Task: estimate the r²SCAN result for barium bismuth iodide (Ba<sub>4</sub>BiI<sub>5</sub>) (space group #71).
Answer: lattice parameter a 5.239 Å, lattice parameter b 9.454 Å, unit cell dimension c 20.13 Å, ρ 4.639 g cm⁻³, average nearest-neighbor distance ⟨d<sub>NN</sub>⟩ 3.492 Å and shortest interatomic contact 3.460 Å

Q: What does GGA-PBEsol give for the In<sub>Pd</sub> defect in B2 ScPd (1 in 16)?
A: The substitutional energy is 1.06 eV.

Q: What does PET-MAD-S 1.6 (machine-learned potential) give for Cs<sub>4</sub>Pb<sub>2</sub>Cl<sub>4</sub>IBr<sub>3</sub> (space group #38)?
A: The heat of formation is -1.83 eV/atom.

Task: estimate the GGA-PBEsol result for the Te<sub>i</sub><sup>0</sup> defect in cadmium zinc telluride (CdZn<sub>4</sub>Te<sub>5</sub>) (space group #82) (30-atom cell).
Answer: theoretical largest spacing between adjacent energy levels near the Fermi level 0.996 eV and theoretical ε(lowest unoccupied) − ε(highest occupied) 0.996 eV

Q: What does GGA-PBEsol give for lanthanum gold sulfide (La<sub>3</sub>AuS<sub>6</sub>) (space group #2) (remark: doubtful)?
A: The reciprocal of the direction-averaged inverse hole effective mass is 0.927 mₑ.

Q: What does GW (G0W0@r²SCAN) give for the Cd<sub>Sn</sub><sup>0</sup> defect in Cd<sub>2</sub>SnSiO<sub>6</sub> (space group #146) (40-atom cell) (remark: doubtful)?
A: The theoretical largest spacing between adjacent energy levels near the Fermi level is 1.500 eV.

Task: estimate the GGA-PBEsol result for a (100) slab of magnesium zinc oxide (Mg<sub>2</sub>ZnO<sub>3</sub>) (space group #36) (9.8 Å film).
Answer: surface formation energy 1.44 J/m²

Q: What does r²SCAN+SOC give for the (100) surface of Sc5AsTe5 (space group C2/m) (12.0 Å film) (remark: doubtful: it includes the strain energy of another functional's geometry)?
A: The surface formation energy is 0.97 J/m².

Task: estimate the PET-OMAD-S+D3(BJ) (machine-learned potential) result for a sheet of Ga2TeSe (space group C2/m) (3 layers).
Answer: cleavage energy 0.49 J/m²

Q: What does vdW-DF3-opt2 give for the Va<sub>Pd</sub><sup>0</sup> defect (next to 2 In, 8 Pd and 2 W) in intermetallic WPd<sub>6</sub>In (space group #123) (32-atom cell)?
A: The density of electronic states g(E) within roughly 0.4 eV on either side of the Fermi level is 0.673 states/eV per atom.

Q: What does r²SCAN give for LaRhGeO (space group P4/nmm)?
A: The V/N is 18.5 Å³ per atom.

Q: What does GGA-PBEsol give for the Pt<sub>Pd</sub> defect in half-Heusler ZrPdGe (1 in 16)?
A: The theoretical largest spacing between adjacent energy levels near the Fermi level is 0.670 eV and the theoretical ε(lowest unoccupied) − ε(highest occupied) is 0.670 eV.

Task: estimate the DFT-LDA result for the Va<sub>P</sub><sup>0</sup> defect (site 1 of 4) in indium aluminum phosphide (InAl<sub>2</sub>P<sub>3</sub>) (space group #146) (48-atom cell, from the pure elements) (remark: doubtful: it includes the strain energy of another functional's geometry).
Answer: defect formation enthalpy ΔH<sub>f</sub> 4.88 eV

Q: What does SevenNet-l3i5 (machine-learned potential) give for the Mn<sub>Ni</sub> defect (9-fold site) in a sheet of tantalum nickel telluride (TaNi<sub>2</sub>Te<sub>3</sub>) (1 in 12)?
A: The substitutional energy is 0.47 eV.

Q: What does HSE give for the Va<sub>Au</sub><sup>0</sup> defect in intermetallic Pd<sub>5</sub>AuIn<sub>3</sub> (space group #193) (36-atom cell, from the pure elements) (remark: doubtful: it includes the strain energy of another functional's geometry)?
A: The defect formation enthalpy ΔH<sub>f</sub> is 0.78 eV.

Q: What does r²SCAN give for the Pd<sub>Ta</sub> defect in theta-TaN (space group #187) (5.56% Pd)?
A: The lattice parameter a is 2.945 Å, the unit cell dimension c is 2.875 Å, the mean distance between the dopant and its 6 nearest neighbours is 2.384 Å and the ΔV<sub>atom</sub>/V<sub>atom</sub> is 0.306 %.

Q: What does SOGGA give for intermetallic MgLaPd<sub>2</sub>Zn (space group #119) (remark: doubtful: it includes the strain energy of another functional's geometry)?
A: The heat of formation is -0.57 eV/atom.

Q: What does DFT-LDA give for sillimanite (Al<sub>2</sub>SiO<sub>5</sub>)?
A: The theoretical largest spacing between adjacent energy levels near the Fermi level is 5.088 eV and the theoretical ε(lowest unoccupied) − ε(highest occupied) is 5.088 eV.
Experimentally, it has a band gap of 9.1 eV (single crystal, XPS valence edge plus core-level electron energy loss onset).

Q: What does r²SCAN+SOC give for a (11-20)-oriented CsClF<sub>6</sub> surface (space group #148) (3.9 Å film)?
A: The ionization potential is 8.03 eV.

Task: estimate the PET-OMAD-S (machine-learned potential) result for silver indium tin selenide (AgInSnSe<sub>4</sub>) (space group #74).
Answer: V/N 25.5 Å³ per atom

Q: What does B3LYP give for the Va<sub>Na</sub><sup>0</sup> defect in K<sub>2</sub>NaBP<sub>2</sub> (space group #12) (36-atom cell) (remark: doubtful: the k-mesh, or the interpolation on it, may be too coarse)?
A: The theoretical largest spacing between adjacent energy levels near the Fermi level is 2.207 eV, the net spin magnetic moment per cell is 1 μB and the highest spin magnetic moment among all atomic sites is 0.096 μB.

Task: estimate the MACE-MPA-0 (machine-learned potential) result for Sc<sub>4</sub>CTeS (space group #74).
Answer: V/N 22.5 Å³ per atom

Q: What does DFT-LDA give for AgCuSb (space group I4/mmm)?
A: The density of electronic states g(E) within roughly 0.2 eV on either side of the Fermi level is 0.381 states/eV per atom.

Q: What does GGA-PBEsol give for SrSiO3 (space group Pna21)?
A: The frequency of the lowest Γ-point optical mode (negative values denote imaginary frequencies) is 23.32 cm⁻¹.